DFT results

Hf₆C (P3̄1m) was studied in DFT-r2SCAN, where its formation energy per atom equals -0.28 eV per atom.
AgV₃S₆ (P31m) was studied in DFT-r2SCAN (remark: the magnetic order is undecided), where its magnetic moment equals 0.40 μ_B/atom.
Within DFT-HSE06, MnCO₃ (R3) is found to have a formation energy per atom of -1.73 eV per atom. Experiment gives MnCO3 (rhodochrosite, R-3c) a formation enthalpy of -894.1 kJ/mol (298.15 K).
Within DFT-r2SCAN, LiAlO2 (C2/m) is found to have a D_calc of 3.55 g/cm^3 and a cohesive energy per atom of 5.61 eV per atom. Experiment gives LiAlO2 (phase not stated) a density of 2.55 g/cm³.
KAgMoS₄ (I4̄) was studied in DFT-r2SCAN, where its D_calc equals 3.31 g/cm^3, its ΔE vs. competing phases equals 58 meV/atom and its cohesive energy per atom equals 3.77 eV per atom.
CaMnTeO₆ (P312) was studied in DFT-r2SCAN, where its D_calc equals 4.75 g/cm^3, its ΔE vs. competing phases equals -63 meV/atom and its cohesive energy per atom equals 4.78 eV per atom.
Co₃V₂O₈ (C2/m) was studied in r2SCAN+U, where its D_calc equals 4.74 g/cm^3. In the lab, Co3V2O8 (orthorhombic, Cmce) shows a density of 4.7 g/cm³.
Within r2SCAN+U+rVV10, Cs₂LiCrCl₆ (P3̄m1) is found to have a formation energy per atom of -1.99 eV per atom.
Within DFT-PBE, Ba3SiO (Pnma) is found to have a formation energy per atom of -1.23 eV per atom.
Within r2SCAN+rVV10, KMnScSe₃ (Cmcm) is found to have a computed band gap Eg of 1.68 eV.
LiNdS2 (P4/nmm) was studied in DFT-HSE06 (remark: 4f levels left out), where its computed smallest direct gap equals 0.74 eV.
LuRuGe (P6̄2m) was studied in DFT-r2SCAN, where its atomic volume equals 17.3 Å³ per atom. In the lab, LuRuGe (Pnma) shows a volume of 17.81 Å³/atom (diffraction).